We ran r²SCAN on BaGe₃ in No. 139 and found that its volume is 24.6 Å³/atom.

We ran r2SCAN+rVV10 on the (122) facet of CdInSbTe in No. 31 and found that its surface energy is 0.46 J/m2.

We ran r²SCAN on Al₃Co₄Fe in No. 166 and found that its formation energy is -0.43 eV/atom.

When the (202̄1) facet of MnNbSi in No. 189 is calculated with r²SCAN, the surface energy is 2.34 J/m2.

We ran r2SCAN+rVV10 on dipotassium monosulfide (K₂S) in No. 225 and found that its shear modulus is 10 GPa and its Young's modulus is 25 GPa.

When iron titanium trioxide (FeTiO₃) in No. 9 is calculated with r2SCAN+U, the volume is 10.5 Å³/atom. In the lab, FeTiO3 (R-3) shows a volume of 10.53 Å³/atom (diffraction).

We ran PBEsol+DMFT at 600 K with a fixed double counting, paramagnetic on cupric chromite (CuCr₂O₄) in No. 141 (double counting: fixed, bands: pbesol, kelvin: 600) (remark: perhaps too narrow) and found that its paramagnet's gap by DMFT is 0.88 eV.

We ran r²SCAN on Cd₂O₄Pt in No. 55 and found that its volume is 12.2 Å³/atom.

We ran r2SCAN+U on Sr2NiWO6 in I4/m and found that its volume is 12.3 Å³/atom. Experiment gives it a volume of 12.22 Å³/atom (diffraction).

When CuMnO₂ in No. 12 (element: Mn) is calculated with PBEsol+U+V (U and V by linear response), the largest moment of an atom by PBEsol+U+V is 3.45 μB.

We ran a photovoltaic cell's simulation (drift-diffusion from r2SCAN+rVV10 and HSE06, with an input set by hand) on wurtzite-derived orthorhombic zinc tin nitride in No. 33 (light: lamp, lifetime: 1, gap: HSE06, bands: semilocal, shift: -0.14) (remark: with an input set by hand) and found that its cell efficiency under the lamp is 12.4 %, its open-circuit voltage under the lamp is 0.40 V, its short-circuit current per watt under the lamp is 465 mA/W and its fill factor under the lamp is 66 %.

We ran r²SCAN on CuO₄Ru in No. 65 and found that its density is 6.29 g/cm³, its energy above competing phases is 24 meV/atom, its cohesive energy is 4.45 eV/atom and its states at Fermi level is 0.12 per eV per atom.